[MACE-MPA-0+D3(BJ) (machine-learned potential)] BaWN3 (C2/m): V/N = 16.6 Å3/atom
[LDA] Al3Sb2As (Cmcm): V/N = 21.2 Å3/atom
[MACE-MPA-0 (machine-learned potential)] MgHfTiAg (Cmm2): V/N = 19.7 Å3/atom
[PET-OMAD-S (machine-learned potential)] Ir2AuSi2 (I4/mmm): V/N = 15.0 Å3/atom
[PET-OMat-S (machine-learned potential)] hafnium(IV) carbide (P63/mmc): V/N = 13.2 Å3/atom
[r²SCAN] TaRhNi2 (P4/mmm): V/N = 12.9 Å3/atom
[r2SCAN+rVV10] La3IrNi2Sn3 (P-62m): V/N = 22.2 Å3/atom
[PET-MAD-S 1.6 (machine-learned potential)] BaSr4Ca (P4/mmm): V/N = 54.7 Å3/atom
[r²SCAN] SrPtH4 (Immm): V/N = 12.3 Å3/atom
[MACE-MPA-0 (machine-learned potential)] Ni2SnO4 (Fd-3m): V/N = 11.4 Å3/atom
[PBEsol] Al5As2Sb3 (Cm): V/N = 26.5 Å3/atom
[PBEsol] La5PAs4 (Immm): V/N = 28.1 Å3/atom
[r²SCAN] ScFe4As2 (P42/mnm) (remark: doubtful): V/N = 14.4 Å3/atom
[r2SCAN+D3(BJ)] InSb3S6 (Cmc21): V/N = 26.1 Å3/atom
[PBEsol] BiCuO2 (C2/m): V/N = 17.1 Å3/atom
[PBEsol] Pd5Au (Cmmm): V/N = 14.9 Å3/atom
[r²SCAN] alpha-cristobalite germanium(IV) oxide (P41212): V/N = 14.9 Å3/atom; vs experiment: GeO2 (P42/mnm): volume = 9.20 Å³/atom (diffraction)
[r²SCAN] Hf2Ti2CrN4 (Cm): V/N = 11.3 Å3/atom
[r2SCAN+D3(BJ)] HfSe2I2 (P-1): V/N = 32.0 Å3/atom
[LDA] InSnGaTe3 (Fmm2): V/N = 27.9 Å3/atom
[HSE06+D3] vanadium(IV) selenide (R3m): V/N = 20.4 Å3/atom
[PET-OMAD-S (machine-learned potential)] InAl2As3 (Cm): V/N = 24.5 Å3/atom
[r²SCAN] Pd4Cu3In2 (C2/m): V/N = 14.9 Å3/atom
[PET-MAD-S 1.6+D3(BJ) (machine-learned potential)] Bi8Se5STe6 (Pm): V/N = 31.3 Å3/atom
[MACE-MPA-0 (machine-learned potential)] Mg4FeRh5 (P4/mmm): V/N = 15.0 Å3/atom
[PET-OMat-S (machine-learned potential)] Tl3ClBr2 (P-3m1): V/N = 37.4 Å3/atom
[PBEsol] Hf2Ni2GaBi (I-42d): V/N = 18.0 Å3/atom
[HSE06] Ga3AlP3As (Pmm2): V/N = 21.0 Å3/atom
[PBEsol] Cs2FeF4 (I4/mmm): V/N = 19.1 Å3/atom
[r2SCAN+SOC] MoSi2-type Au2Al: V/N = 16.3 Å3/atom
[rev-vdW-DF2] Sn2S3Se (Cm): V/N = 23.9 Å3/atom
[HSE06] InGa2AlO6 (C2/c): V/N = 11.0 Å3/atom